{"compound": "La₂RuPt₃As₄", "space_group": "P-4m2", "system": "neutral lanthanum monovacancy (VLa), calculated in a cell of 30 atoms", "method": "PBEsol", "density of states within about 0.4 eV of the Fermi level [states/eV per atom]": 0.562}
{"compound": "LaFe₂PN", "space_group": "Cmcm", "system": "selenium substitutional on phosphorus (SeP), 1 out of 6", "method": "PBEsol", "remark": "doubtful", "density of states within about 0.4 eV of the Fermi level [states/eV per atom]": 0.765, "spin polarisation near the Fermi level [%]": -0.78, "largest spin moment on one atom [μB]": 1.324}
{"compound": "CsCl-type LiPb", "method": "vdW-DF-cx", "density of states within about 0.4 eV of the Fermi level [states/eV per atom]": 0.349}
{"compound": "BaSr₄Zn(110) slab", "space_group": "P4/mmm", "system": "8.5 Å thick film", "method": "r2SCAN", "work function [eV]": 2.54}
{"compound": "scandium(III) selenide", "system": "cadmium substitutional on scandium (CdSc) in a sheet, 1 out of 14", "method": "r2SCAN+rVV10", "remark": "doubtful", "work function [eV]": 6.78}
{"compound": "Y₃Sc₂Sb₃", "space_group": "P6₃/mcm", "method": "PBEsol+SOC", "density of states within about 0.4 eV of the Fermi level [states/eV per atom]": 0.852}
{"compound": "TiRuGe", "space_group": "Pnma", "system": "silicon substitutional on germanium (SiGe), 1 out of 8", "method": "optB88-vdW", "remark": "doubtful: it includes the strain energy of another functional's geometry", "substitution energy [eV]": -0.78}
{"compound": "ordered In₀.₂Ga₀.₈As₀.₂Sb₀.₈(010) slab", "space_group": "Cm", "system": "4.3 Å thick film", "method": "HISS", "electron affinity [eV]": 3.68}
{"compound": "Na₅InS₄(100) slab", "space_group": "P2₁/m", "system": "13.4 Å thick film", "method": "HSE06", "ionization potential [eV]": 4.83}
{"compound": "ordered Hg₀.₂₅Zn₀.₇₅Te", "space_group": "Pmm2", "system": "neutral tellurium self-interstitial (Teᵢ), 32 atoms per supercell, pure elements as reference", "method": "PBEsol", "formation energy [eV]": 2.16}
{"compound": "ScGa₂AlO₆(001) slab", "space_group": "C2/c", "system": "7.7 Å thick film", "method": "LDA", "remark": "doubtful: it includes the strain energy of another functional's geometry", "surface energy [J/m²]": 1.66}
{"compound": "Ba3VO5", "space_group": "I4/mcm", "method": "SCAN+rVV10", "calculated widest gap near the Fermi level [eV]": 1.723, "calculated gap between filled and empty levels [eV]": 0.508}
{"compound": "SnZnTe₂", "space_group": "P6₃mc", "system": "isolated sheet, 2-layer-thick film", "method": "PBEsol+D3(BJ)", "calculated band gap [eV]": 0.17}
{"compound": "ordered In₀.₁₂₅Ga₀.₈₇₅Sb", "space_group": "Pmm2", "method": "HSE06", "calculated widest gap near the Fermi level [eV]": 0.549, "calculated gap between filled and empty levels [eV]": 0.549}
{"compound": "calcium orthostannate", "space_group": "Imma", "system": "vanadium substitutional on tin, 1 out of 4", "method": "HSE06", "calculated widest gap near the Fermi level [eV]": 3.556, "calculated gap between filled and empty levels [eV]": 3.556, "net spin moment of the cell [μB]": 1, "largest spin moment on one atom [μB]": 0.856, "experiment": "undoped Ca2SnO4 (Pbam): band gap 5.05 eV"}
{"compound": "KLi6IrO6", "space_group": "R-3m", "system": "neutral O vacancy, 28-atom cell, from the pure elements", "method": "optB88-vdW", "remark": "doubtful: it includes the strain energy of another functional's geometry", "formation energy [eV]": 4.34}
{"compound": "Sn₂TiO₄", "space_group": "P4₂/mbc", "system": "magnesium substitutional on tin (MgSn), 1 out of 8", "method": "HSE06", "calculated widest gap near the Fermi level [eV]": 2.070, "calculated gap between filled and empty levels [eV]": 2.070, "experiment": "Sn2TiO4 (P42/mbc): optical gap 1.5 eV (roughly, the onset of the photovoltage, at an unstated temperature, by surface photovoltage spectroscopy, on a powder)"}
{"compound": "HfPtSi", "space_group": "Pnma", "system": "Zn substituting for Pt, 1 in 8", "method": "r2SCAN+rVV10", "remark": "doubtful: it includes the strain energy of another functional's geometry", "substitution energy [eV]": 2.29}
{"compound": "BaPt₂Zn₄", "space_group": "P4₂/mnm", "system": "palladium substitutional on platinum (PdPt), 1 out of 8", "method": "PBEsol", "substitution energy [eV]": 0.26}
{"compound": "c-hafnium(IV) nitride", "system": "lanthanum substitutional on hafnium (LaHf), 1 out of 12", "method": "HSE06", "calculated gap between filled and empty levels [eV]": 0.000}
{"compound": "Sr₂PtCu₃As₄", "space_group": "P-4m2", "method": "HSE06", "formation energy [eV per atom]": -0.64}
{"compound": "VIr₂Zn(110) slab", "space_group": "P4/mmm", "system": "3.9 Å thick film", "method": "HSEsol", "density of states within about 0.2 eV of the Fermi level [states/eV per atom]": 0.580}
{"compound": "VIr₅(100) slab", "space_group": "Cmmm", "system": "3.8 Å thick film", "method": "vdW-DF-C09", "density of states within about 0.2 eV of the Fermi level [states/eV per atom]": 1.589}
{"compound": "ordered In₀.₄Al₀.₆P₀.₈As₀.₂", "space_group": "Imm2", "method": "HSE06", "formation energy [eV per atom]": -0.55}
{"compound": "Rh6CuAl5", "space_group": "C2/m", "system": "neutral Cu-on-Rh antisite (next to 6 Al and 2 Cu), 36-atom cell, from the pure elements", "method": "LDA", "remark": "doubtful: it includes the strain energy of another functional's geometry", "formation energy [eV]": 1.31}
{"compound": "Sr₆AgIn", "space_group": "C2/m", "system": "neutral silver monovacancy (VAg), 32 atoms per supercell, pure elements as reference", "method": "PBEsol", "formation energy [eV]": 0.65}
{"compound": "Cs₂RuO₂Cl₄(100) slab", "space_group": "I4/mmm", "system": "10.9 Å thick film", "method": "PBEsol", "ionization potential [eV]": 6.17}
{"compound": "Hf₃Zr₃GaBi₂", "space_group": "P-62m", "method": "HSE06", "density of states within about 0.4 eV of the Fermi level [states/eV per atom]": 0.300}
{"compound": "FeNiGe", "space_group": "P63/mmc", "system": "(11-20) surface, 8.0 Å film", "method": "r2SCAN", "remark": "not the ground state", "net magnetic moment [μB per atom]": 1.02}
{"compound": "ordered YAs₀.₂₅P₀.₅Sb₀.₂₅", "space_group": "Cmmm", "method": "PBEsol", "formation energy [eV per atom]": -1.49}
{"compound": "NbMo₂ReS₈", "space_group": "Imm2", "system": "neutral niobium self-interstitial (Nbᵢ), calculated in a cell of 24 atoms", "method": "r2SCAN+D3(BJ)", "calculated gap between filled and empty levels [eV]": 0.000}
{"compound": "ZrTi₂In₅(100) slab", "space_group": "I4/mmm", "system": "8.5 Å thick film", "method": "HSE06", "work function [eV]": 4.25}